gadolinium orthogallate (GdGaO3) (Pnma, #62) by DFT-r2SCAN -> volume 11.3 Å³/atom
Cu7Ag (Pmmm, #47) by DFT-r2SCAN -> volume 12.2 Å³/atom
Ba3Sc4O9 (R-3m, #166) by r²SCAN+rVV10 -> volume 14.3 Å³/atom
palmierite-type Ba3Nb2O8 by DFT-r2SCAN -> volume 17.4 Å³/atom [measured: volume = 17.29 Å³/atom (diffraction)]
Y2NiSn6 (Amm2, #38) by DFT-r2SCAN -> volume 24.7 Å³/atom
Ni2HfO4 (Fd-3m, #227) by r²SCAN+U -> volume 11.2 Å³/atom
WOsBe (Pnma) by DFT-r2SCAN -> volume 12.6 Å³/atom
CaHgSe2 (Pmn2_1, #31) by r²SCAN+rVV10 -> volume 31.7 Å³/atom
TaMoO4 (Cmmm, #65) by DFT-r2SCAN -> volume 11.8 Å³/atom
nickeline (nickel arsenide) by DFT-r2SCAN -> volume 14.1 Å³/atom [measured: volume = 14.07 Å³/atom (diffraction)]
tetragonal BaO2 (I4/mmm) by DFT-r2SCAN -> volume 16.6 Å³/atom [measured: volume = 16.33 Å³/atom (diffraction)]
WMoO4 (P-1, #2) by HSEsol -> volume 10.9 Å³/atom
CeAlSi2 (P-3m1, #164) by DFT-r2SCAN -> volume 20.9 Å³/atom
D024 ZrPt3 (P63/mmc) by DFT-r2SCAN -> volume 16.3 Å³/atom [measured: ZrPt3 (Pm-3m): volume = 15.88 Å³/atom (diffraction)]
BaSrYBiO6 (F-43m) by DFT-r2SCAN -> volume 15.6 Å³/atom
pyrochlore Nd2Pt2O7 by DFT-r2SCAN -> volume 12.9 Å³/atom [measured: volume = 12.80 Å³/atom (diffraction)]
orthorhombic samarium manganite by DFT-r2SCAN -> volume 11.7 Å³/atom [measured: volume = 11.66 Å³/atom (296 K, diffraction)]
BaPd2In (Pmmn, #59) by DFT (LDA) -> volume 24.1 Å³/atom
AgTaF6 (P42/mcm) by r²SCAN+rVV10 -> volume 14.3 Å³/atom [measured: volume = 14.98 Å³/atom (diffraction)]
ZrVMo (Imma, #74) by DFT-r2SCAN -> volume 17.4 Å³/atom
Fe3GaSi2 (P6/mmm) by r²SCAN+rVV10 -> volume 13.4 Å³/atom
SiSeS (P2_1/c, #14) by r²SCAN+rVV10 -> volume 25.0 Å³/atom
Y3RuIn (Pm-3m) by DFT-r2SCAN -> volume 29.4 Å³/atom
SrCo4(TeO3)4Cl2 (C2/c, #15) by r²SCAN+U+rVV10 -> volume 15.9 Å³/atom